DFT results

Zn<sub>2</sub>NiO<sub>3</sub> (P-3m1, no. 164), -3% (0001) biaxial strain / LDA / magnetic moment 0.00 μB per atom
In<sub>3</sub>Te<sub>4</sub> (R-3m, no. 166), +0.8% (0001) biaxial strain / PBE+D3(BJ) / lattice constant a 4.319 Å / lattice constant c 39.55 Å / density 6.665 g/cm³ / mean distance to the nearest neighbour 2.958 Å / shortest distance from In to its first shell of neighbours 2.895 Å / longest distance from In to its first shell of neighbours 3.198 Å; vs expt.: unstrained In3Te4 (hR7, R-3m): a = 4.27, c = 40.9 Å
Ge<sub>3</sub>S<sub>2</sub>Te (P-3m1, no. 164) / LDA / formation energy -0.22 eV per atom
Sr<sub>4</sub>Ni<sub>3</sub>Au<sub>6</sub>Hg<sub>13</sub> (P-6m2, no. 187) / PBE / volume 24.1 Å³ per atom
Pt<sub>6</sub>ZnSi (P4/mmm, no. 123) / PBE / formation energy -0.35 eV per atom
GaAl<sub>2</sub>B<sub>3</sub>N<sub>6</sub> (P3m1, no. 156), under +3% shear between [11-20] and [1-100] / r²SCAN / static dielectric constant 10.5
Ge<sub>2</sub>SSe (Pmn2<sub>1</sub>, no. 31), +2.4% equibiaxial strain in (010), other strain components zero / LDA (remark: doubtful) / hole mass (harmonic mean over directions) 0.358 m_e
In<sub>6</sub>Se<sub>7</sub> (P2<sub>1</sub>/m, no. 11), under 2 GPa / PBEsol / volume 24.1 Å³ per atom; vs expt.: In6Se7 (P21) at ambient pressure: volume 25.55 Å³/atom (diffraction)